CsHgNaO2 (I4mm) was studied in HSE, where its density equals 5.210 g/cm³, its mean nearest-neighbor separation equals 2.183 Å, its lattice parameter a equals 4.246 Å, its cell length c equals 13.74 Å and its Na-site bond length averaged over the 5 nearest neighbours equals 2.912 Å.

Within r²SCAN, KNbS2 (P-6m2) is found to have a hole conductivity effective mass (directional harmonic mean) of 0.528 m_0.

Within TPSS, Cd2MgOS3Zn (Pm) (remark: doubtful: it includes the strain energy of another functional's geometry) is found to have a ΔH_mix relative to MgCd2ZnO4 (Pm) and MgCd2ZnS4 (Pm) of 38.27 meV per atom.

Within GFN1-xTB (tight binding), Al4As3N (Amm2) (remark: doubtful: it relaxed to a cell whose proportions differ from the given one's by over 8%) is found to have a lowest optical-branch frequency at the BZ center (negative for an imaginary mode) of 12.44 cm^-1.

CN4Si2 (Aea2) (+0.5% biaxial strain in the (001) plane) was studied in r2SCAN+D4, where its static relative permittivity equals 6.3.

Mg5Y (P2/m) was studied in HSE, where its DOS near E_F (about ±0.4 eV) equals 0.491 states/eV per atom.

Within WC, Ni3RuSi8 (Pm-3m) (+0.8% biaxial strain in the (001) plane) is found to have a DOS near E_F (about ±0.4 eV) of 0.243 states/eV per atom.

In3AlP2As2 (Cmm2) was studied in r²SCAN, where its lattice parameter a equals 8.318 Å, its cell length b equals 8.347 Å, its cell length c equals 5.896 Å, its density equals 4.732 g/cm³ and its mean nearest-neighbor separation equals 2.482 Å.

L12 Pd3Ti (+0.75% biaxial strain in the (111) plane) was studied in GGA-PBEsol, where its V/N equals 14.6 Å^3/atom. As measured, unstrained Pd3Ti (Pm-3m) has a volume of 13.94 Å³/atom (diffraction).

Within SCAN+rVV10, CoSiTi (P-62m) is found to have an E_f of -0.78 eV/atom.

As4Au2Ba3Cu2 (P-3m1) was studied in r²SCAN, where its DOS near E_F (about ±0.4 eV) equals 0.420 states/eV per atom.

Within GGA-PBEsol, MgTe2 (Pnnm) is found to have a lowest optical-branch frequency at the BZ center (negative for an imaginary mode) of 26.87 cm^-1.